Simulation summary

rev-vdW-DF2 run on PdGeTe₄ (P3̄m1, no. 164) finished: atomic volume = 26.3 Å^3/atom
r2SCAN with the coupling to phonons run on Ti₄BN₂ (Cmcm, no. 63) finished: r2SCAN Sommerfeld coefficient = 7.32 mJ/(mol K²)
r2SCAN+U run on Rb₂CrO₃ (Cmcm, no. 63) finished: magnetic moment per atom = 0.00 μB/atom
r2SCAN+rVV10 run on Zn₂Al₂S₅ (P2₁, no. 4) finished: enthalpy of formation = -1.14 eV atom⁻¹
r²SCAN run on NbMo₃(112) slab (Immm, no. 71) finished: work function = 4.49 eV
HSE06 run on KCuTe (P6₃/mmc, no. 194) finished: calculated minimum direct energy gap = 1.61 eV, volumetric mass density = 4.35 g/cm^3, decomposition energy ΔEd (compound minus competing phases) = -44 meV atom⁻¹
r²SCAN run on YRhIn₅ (P4/mmm, no. 123) finished: B0 = 79 GPa
r2SCAN with the gap of HSE06, with independent particles run on Mg5SeS4 (I4/mmm), gap: own, wavelength: 2000, height: 400 finished: highest principal refractive index n_max (2000 nm) = 2.27
r²SCAN run on Zn5Se4S (R3m), (11-20) surface finished: γ_surf = 0.42 J/m2
r²SCAN run on SrY₂Si₃O₁₀ (P1̄, no. 2) finished: atomic volume = 12.9 Å^3/atom; vs lab value: volume = 12.83 Å³/atom (diffraction)
r2SCAN+rVV10 run on LaZnGeH (P3m1, no. 156) finished: B0 = 82 GPa
r²SCAN run on Pb₂O₃ (P2₁/c, no. 14) finished: enthalpy of formation = -1.10 eV atom⁻¹; vs lab value: formation enthalpy = -491.7 kJ/mol (298 K)